According to PET-OMat-S (machine-learned potential), Mg2ReB6 (P6/mmm) has a V/N of 9.2 Å^3/atom.

At the rev-vdW-DF2 level, WCrP2Cl2 (P-6m2) shows a DOS within ~0.2 eV of E_F of 0.829 states/eV per atom.

According to MACE-MPA-0 (machine-learned potential), TiRuIr2O8 (Pmmm) (-1% (001) biaxial strain) has a V/N of 10.9 Å^3/atom.

At the PBE+D3(BJ) level, LaSn2 (Cmmm) shows a DOS within ~0.2 eV of E_F of 0.489 states/eV per atom.

According to PBE, ZrTi2Cr2N5 (R3m) (+3% uniaxial strain along [0001], other dimensions held) has a computed band-gap energy of 0.00 eV.

At the PBE level, ordered InP0.6As0.4 (R3m) shows a compression modulus of 54 GPa.

At the LDA level, B2 ScAl (Pm-3m) shows a compression modulus of 87 GPa.

At the PBE level, Ho4DyMn2Sb (I4/mcm) shows a ΔE_f of -0.23 eV atom⁻¹.

According to PBE, Hf4PtSi3 (Pm) (+1.5% (001) biaxial strain) has a DOS within ~0.2 eV of E_F of 0.591 states/eV per atom, an energy difference ΔE with respect to the unstrained lattice of 5.927 meV/atom and a mean biaxial stress (tension positive) of 3.473 GPa.

In the lab, KCl (Fm-3m) shows a volume of 31.15 Å³/atom (diffraction). According to SCAN, sylvite (potassium chloride) has a V/N of 30.3 Å^3/atom.

According to PBE, Ru2Ir2Cu3Al7 (P4mm) (+1.2% (100) biaxial strain) has a V/N of 13.7 Å^3/atom.

At the rev-vdW-DF2 level, ordered KGaS0.25Se1.75 (P3m1) (under 2 GPa) shows a DOS within ~0.4 eV of E_F of 0.834 states/eV per atom.